Simulation summary

crystal; space group; theory; remark; result; measured
NiPd2F6; P42/mnm; r2SCAN; -; "largest atomic moment 1.67 μB; magnetisation 0.00 T; lead of parallel spins over the best other order -74 meV per magnetic atom"; -
Ce3In; Pm-3m, No. 221; PBE; -; "largest atomic moment 0.96 μB; magnetisation 0.34 T; size of the spin polarisation at Fermi level 44 %; lead of parallel spins over the best other order 19 meV per magnetic atom"; -
titanium(III) chloride; C2/m, No. 12; PBE; -; "largest atomic moment 0.77 μB; magnetisation 0.11 T; lead of parallel spins over the best other order 0.0 meV per magnetic atom"; -
RbAgScF6; Imma; r²SCAN+rVV10; -; "largest atomic moment 0.52 μB; magnetisation 0.00 T; lead of parallel spins over the best other order -27 meV per magnetic atom"; -
Ag2V2F15; P2/m, No. 10; r²SCAN+U; -; "largest atomic moment 0.69 μB; magnetisation 0.03 T; size of the spin polarisation at Fermi level 100 %; lead of parallel spins over the best other order 5 meV per magnetic atom"; -
CeCd3As3; P63/mmc; r2SCAN; -; largest atomic moment 1.03 μB; -
NaMgCrF6; C2, No. 5; r²SCAN+U; -; "largest atomic moment 2.37 μB; magnetisation 0.00 T; lead of parallel spins over the best other order -7.3 meV per magnetic atom"; -
LaWO3; Pnma, No. 62; r2SCAN; -; "largest atomic moment 1.10 μB; magnetisation 0.00 T; lead of parallel spins over the best other order -342 meV per magnetic atom"; -
NaMnF4; P21/c, No. 14; PBE; -; "largest atomic moment 3.16 μB; magnetisation 0.57 T; lead of parallel spins over the best other order 0.0 meV per magnetic atom"; ordered moment 3.52 μB (for Mn, neutron diffraction)
Na5Fe4O9; C2/m, No. 12; r²SCAN+U; -; "largest atomic moment 3.98 μB; magnetisation 0.06 T; size of the spin polarisation at Fermi level 100 %; lead of parallel spins over the best other order -26.3 meV per magnetic atom"; -
CdMnI4; C2/m; r²SCAN+U+rVV10; -; "largest atomic moment 4.64 μB; magnetisation 0.00 T; lead of parallel spins over the best other order -1 meV per magnetic atom"; -
Hg3FeSe4; R3m, No. 160; r2SCAN; -; "largest atomic moment 3.35 μB; magnetisation 0.00 T; size of the spin polarisation at Fermi level 0.0 %"; -
Ti5Sb3; P63/mcm, No. 193; PBE; -; "largest atomic moment 0.28 μB; magnetisation 0.09 T; size of the spin polarisation at Fermi level 20 %; lead of parallel spins over the best other order 2 meV per magnetic atom"; -
LiCoSb; F-43m, No. 216; r2SCAN; -; "largest atomic moment 1.71 μB; magnetisation 0.00 T; size of the spin polarisation at Fermi level 0.0 %; lead of parallel spins over the best other order -87.6 meV per magnetic atom"; -
Sr2NiO2Br2; I4/mmm, No. 139; r²SCAN+U+rVV10; -; "largest atomic moment 1.63 μB; magnetisation 0.00 T; lead of parallel spins over the best other order -98 meV per magnetic atom"; -
EuCuBeSi2; P4/nmm, No. 129; PBE; -; "largest atomic moment 6.57 μB; magnetisation 0.00 T; size of the spin polarisation at Fermi level 0.0 %; lead of parallel spins over the best other order -14 meV per magnetic atom"; -
KNaMnSi4O10; P-1, No. 2; r²SCAN+U; -; "largest atomic moment 4.16 μB; magnetisation 0.00 T; lead of parallel spins over the best other order -1 meV per magnetic atom"; -
KOsMoBr6; P3m1; r2SCAN; -; "largest atomic moment 1.99 μB; magnetisation 0.00 T; lead of parallel spins over the best other order -101 meV per magnetic atom"; -
Na2CoO3; Cmc21, No. 36; r2SCAN; -; "largest atomic moment 2.80 μB; magnetisation 0.00 T; lead of parallel spins over the best other order -308 meV per magnetic atom"; -
MoKrI3; P63/mmc; HSE06+D3; -; "largest atomic moment 2.18 μB; magnetisation 0.00 T"; -
Fe2CuBe3; C2/m; r2SCAN; -; "largest atomic moment 2.41 μB; magnetisation 0.00 T; size of the spin polarisation at Fermi level 0.0 %; lead of parallel spins over the best other order -9 meV per magnetic atom"; -
iron sesquioxide; P3121, No. 152; r²SCAN+U; -; "largest atomic moment 3.64 μB; magnetisation 0.00 T; lead of parallel spins over the best other order -301 meV per magnetic atom"; "Fe2O3 (α, corundum, R-3c): ordered moment 5 μB (for Fe, approximate, neutron diffraction); Fe2O3 (γ, spinel, Fd-3m): saturation magnetisation 0.52 T (293 K)"
MnGa4; Im-3m, No. 229; PBE; -; "largest atomic moment 1.21 μB; magnetisation 0.00 T; size of the spin polarisation at Fermi level 0.0 %; lead of parallel spins over the best other order -45 meV per magnetic atom"; ordered moment 0.8 μB (cubic PtHg4 type, for Mn, 1.5 K, neutron powder diffraction)
Cr5F14; P4/m, No. 83; PBE; -; "largest atomic moment 2.86 μB; magnetisation 0.00 T; lead of parallel spins over the best other order -111 meV per magnetic atom"; -
MnV(BO3)2; P-1, No. 2; r²SCAN+rVV10; -; "largest atomic moment 3.52 μB; magnetisation 0.00 T; lead of parallel spins over the best other order -4 meV per magnetic atom"; -
NaFeCuAs2; I-4m2, No. 119; r2SCAN; -; "largest atomic moment 2.85 μB; magnetisation 0.00 T; size of the spin polarisation at Fermi level 0.0 %; lead of parallel spins over the best other order -193.2 meV per magnetic atom"; -
dilithium nickel tetrafluoride; Imma, No. 74; r²SCAN+U; -; "largest atomic moment 1.74 μB; magnetisation 0.00 T; lead of parallel spins over the best other order -1 meV per magnetic atom"; -
Ca2GdRuO6; C2/m, No. 12; r2SCAN; -; "largest atomic moment 6.81 μB; magnetisation 0.00 T; lead of parallel spins over the best other order -32 meV per magnetic atom"; -
U3Sb2N3; P4/nmm, No. 129; r2SCAN; the magnetic order is undecided; "largest atomic moment 1.51 μB; magnetisation 0.37 T; size of the spin polarisation at Fermi level 92 %; lead of parallel spins over the best other order 1 meV per magnetic atom"; -
cubic Sr2NiIrO6; -; r2SCAN; -; "largest atomic moment 1.75 μB; magnetisation 0.48 T; lead of parallel spins over the best other order 26 meV per magnetic atom"; -
CrH3TeO6; R3; r2SCAN; -; "largest atomic moment 2.39 μB; magnetisation 0.36 T; lead of parallel spins over the best other order 0.0 meV per magnetic atom"; -
PdV2S4; P-1, No. 2; r2SCAN; -; "largest atomic moment 1.51 μB; magnetisation 0.00 T; lead of parallel spins over the best other order -20.4 meV per magnetic atom"; -